Calculated properties

| Crystal | Space group | measured | Functional | Remark | Result |
|---|---|---|---|---|---|
| monoclinic Gd2O3 | C2/m | optical gap = 5.1 eV (roughly, at an unstated temperature, by electron energy-loss spectroscopy, on a thinned polycrystal) | GGA-PBE | - | computed band gap 3.00 eV |
| LaMgZn₂ | Fm-3m | - | r²SCAN | - | volume 22.0 Å³/atom |
| K₂CoMnS₄ | C2 | - | r²SCAN | - | ρ 2.71 g cm⁻³; energy relative to competing phases 16 meV per atom; cohesive energy (E_coh) 3.69 eV atom⁻¹ |
| TiCr2H6 | Immm | - | r²SCAN | - | ρ 4.31 g cm⁻³; energy relative to competing phases 2 meV per atom; cohesive energy (E_coh) 3.04 eV atom⁻¹; density of states at the Fermi energy 0.28 per eV per atom |
| CaNi(CN)2 | R3m | - | r2SCAN+rVV10 | - | magnetic moment per atom 0.00 μB per atom |
| Mg₃As₂Cl₁₂ | P3 | - | HSE | - | computed smallest direct gap 5.20 eV |
| KNaEuTaO₅ | P4/nmm | - | r²SCAN | - | ρ 5.95 g cm⁻³; cohesive energy (E_coh) 5.74 eV atom⁻¹ |
| HfTaAs | Pnma | - | r²SCAN | - | magnetic moment per atom 0.00 μB per atom |
| Li2Y2Co15 | C2/m | - | r²SCAN | - | magnetic moment per atom 1.29 μB per atom |
| Zr₄CoNi₅Sn₄ | P-42m | - | GGA-PBEsol | - | volume 16.7 Å³/atom |
| MnCoB2 | Pmn21 | Co0.5Mn0.5B (alloy, Pnma): saturation moment per atom = 0.4245 μB (VSM) | r²SCAN | the magnetic order is undecided | magnetic moment per atom 0.00 μB per atom |
| KAu₃Te₂ | P-3m1 | - | r²SCAN | - | magnetic moment per atom 0.00 μB per atom |
| ScZr₃Co₄ | Im-3m | - | r²SCAN | - | magnetic moment per atom 0.40 μB per atom |
| CsTl₄BrF₄ | R-3m | - | r2SCAN+rVV10 | - | computed band gap 2.41 eV |
| Ca2MnN3 | C2/c | - | GGA-PBE | - | magnetic moment per atom 0.00 μB per atom |
| FeTiI₄ | P-3m1 | - | r2SCAN+U+rVV10 | - | volume 33.3 Å³/atom |
| AgTcO₄ | I4₁/amd | - | HSE | - | computed smallest direct gap 3.33 eV |
| BiTeI | P3m1 | - | PBEsol's bands and phonons, by Fröhlich's formula | - | larger of the electron and hole Fröhlich coupling constants 3.3 |
| Cs₂AgPdCl₅ | P4/mmm | - | r2SCAN+rVV10 | - | volume 29.0 Å³/atom |
| MgAgGa | Pnma | - | r²SCAN | - | ρ 6.20 g cm⁻³; energy relative to competing phases 18 meV per atom; cohesive energy (E_coh) 2.61 eV atom⁻¹; density of states at the Fermi energy 0.24 per eV per atom |
| YNi₄In | F-43m | - | r²SCAN | - | formation energy per atom -0.36 eV atom⁻¹ |
| LaGaO3 | I4/mcm | - | r²SCAN | - | formation energy per atom -2.96 eV atom⁻¹ |
| AgAuF₄ | I4/mcm | - | an optimally tuned hybrid (PBE-based) | - | tuned short-range Hartree–Fock exchange fraction 47.9 %; mean-square spread of the Wannier orbital chosen for optimal tuning 0.68 Å² |
| ordered Mg₀.₅Zn₀.₅TiO₃ | R3 | - | HSE | - | volume 10.2 Å³/atom |